Within AM05+U, GdCuOSe in P4/nmm, no. 129 is found to have a maximum atom-resolved spin moment of 6.864 Bohr magnetons.
Within DFT-r2SCAN, zinc-blende magnesium telluride (biaxially strained by +2.4% in the (001) plane, cell otherwise fixed) is found to have an E(ε) − E(0) of 9.784 meV atom⁻¹ and an average of the two in-plane principal stresses (tension taken as positive) of 1.807 GPa.
Within DFT-PBEsol, HfCuNi in I4mm, no. 107 is found to have a C13 of 119.4 GPa, a C33 of 291.6 GPa, a C44 of 62.30 GPa, a free-carrier plasma energy averaged over all directions of 4.406 eV, an intraband plasma energy for polarisation parallel to the basal plane of 4.659 eV and an intraband plasma frequency ω_p (E ∥ c) of 3.849 eV.
Within DFT-HSE06, LaYBiSe in Cm, no. 8 is found to have a density of electronic states g(E) within roughly 0.4 eV on either side of the Fermi level of 0.368 states/eV per atom.
Within DFT-r2SCAN, Co3Ga2Ge in Cmmm, no. 65 is found to have an E_f of -0.12 eV atom⁻¹.
Within DFT-r2SCAN, TiVCo2Sb2 in P-4m2, no. 115 (remark: without LO-TO splitting) is found to have an ω_max(Γ) of 272 cm-1.
MgGeSb2 in I-42d (at 1.5 GPa) was studied in MACE-MPA-0 (machine-learned potential), where its volume per atom equals 31.0 Å^3/atom.
Within DFT (LDA), Ba2Cd2Au4ZnAg in C222, no. 21 (remark: doubtful: it includes the strain energy of another functional's geometry) is found to have an E_f of -0.43 eV atom⁻¹.
fluorite-type strontium chloride in Fm-3m, no. 225 (-2.4% strain along [110], no Poisson relaxation) was studied in PBEsol+D3(BJ), where its E(ε) − E(0) equals 3.399 meV atom⁻¹ and its uniaxial stress (+ tensile, − compressive) equals -1.559 GPa.
Within PET-OMat-S (machine-learned potential), BaSrAuAg in F-43m, no. 216 is found to have an E_f of -0.48 eV atom⁻¹.
MgAg5 in F-43m, no. 216 was studied in DFT-r2SCAN, where its minimum optical phonon frequency ω_min at the Γ point (imaginary modes negative) equals -40.22 cm-1.
Ba2CdAs2 in Cmc2_1, no. 36 was studied in MACE-MPA-0 (machine-learned potential), where its volume per atom equals 33.5 Å^3/atom. In the lab, it shows a volume of 32.18 Å³/atom (150 K, diffraction).
B3PAsSb in P3m1, no. 156 ([0001] axis strained uniaxially by +1.6%) was studied in sX-LDA, where its theoretical smallest valence-to-conduction band gap at the same k-point equals 1.923 eV.
LaCoNiAs2 in F222, no. 22 was studied in DFT-HSE06, where its density of electronic states g(E) within roughly 0.4 eV on either side of the Fermi level equals 0.338 states/eV per atom, its spin polarization around the Fermi energy equals -2.41 % and its maximum atom-resolved spin moment equals 1.844 Bohr magnetons.
La2PtSe in R-3m, no. 166 was studied in SOGGA, where its volume per atom equals 27.0 Å^3/atom.
CoNi5 in P4/mmm was studied in EAM (force field), where its volume per atom equals 10.9 Å^3/atom.
YMoPb in P4/nmm, no. 129 (fixed YMoGe cell) was studied in DFT-HSE06, where its minimum optical phonon frequency ω_min at the Γ point (imaginary modes negative) equals 66.55 cm-1.
indium titanate in Cmcm, no. 63 was studied in DFT-r2SCAN, where its m_e* equals 0.61 m_0.
Within DFT-r2SCAN, CaLaAgTe3 in P21/m is found to have a volume per atom of 31.8 Å^3/atom.
Al6PAs5 in C222, no. 21 was studied in PET-MAD-S 1.6 (machine-learned potential), where its volume per atom equals 22.5 Å^3/atom.
Within MACE-MPA-0 (machine-learned potential), BaMn2Sn2 in I4/mmm, no. 139 (shear strain of +0.75% between the [100] and [001] directions) is found to have an E(ε) − E(0) of 0.082 meV atom⁻¹ and a τ of 0.122 GPa.
Within DFT-r2SCAN, potassium oxide in Pnma, no. 62 is found to have an E_f of -1.14 eV atom⁻¹. Measurements on K2O (cubic, Fm-3m) find a formation enthalpy of -363 kJ/mol.
Ba2SrCa in Cmm2, no. 35 was studied in DFT-PBEsol, where its incompressibility equals 11 GPa.
Within PBEsol+SOC, Co6In2CN in Fm-3m is found to have a net spin moment of 0.45 μB per atom.
ScRhAu2 in P4/mmm, no. 123 was studied in PET-MAD-S 1.6 (machine-learned potential), where its volume per atom equals 16.7 Å^3/atom.
Within DFT-PBEsol, MgGeN2 in P3m1 is found to have an incompressibility of 139 GPa.
Within PET-MAD-S 1.6 (machine-learned potential), gallium antimonide in R-3m, no. 166 ([0001] axis strained uniaxially by -2%) is found to have an E(ε) − E(0) of 3.253 meV atom⁻¹ and a uniaxial stress (+ tensile, − compressive) of -1.782 GPa.
MgCd2Zn4O7 in Cm, no. 8 (biaxially strained by +0.5% in the (001) plane) was studied in PBE0, where its theoretical band gap E_g equals 2.87 eV.
Ta2Zr2MoP5 in P-6m2, no. 187 was studied in DFT-PBEsol, where its density of electronic states g(E) within roughly 0.2 eV on either side of the Fermi level equals 0.590 states/eV per atom, its polycrystalline shear modulus in the Voigt-Reuss-Hill approximation equals 103.8 GPa, its aggregate Young's modulus Y (VRH) equals 261.4 GPa, its C11 equals 253.9 GPa, its C12 equals 112.4 GPa and its C13 equals 140.3 GPa.
BeCdSn2SbAs3 in Cm, no. 8 was studied in SG4, where its volume per atom equals 25.9 Å^3/atom.
Within DFT-PBEsol, MnNbAl in P63/mmc is found to have an E_f of -0.16 eV atom⁻¹.
monoclinic Cu2SiS3 (biaxially strained by +3% in the (001) plane) was studied in DFT (LDA), where its theoretical band gap E_g equals 1.03 eV. Experiment gives unstrained Cu2SiS3 (Cc) a band gap of 2.56 eV (powder).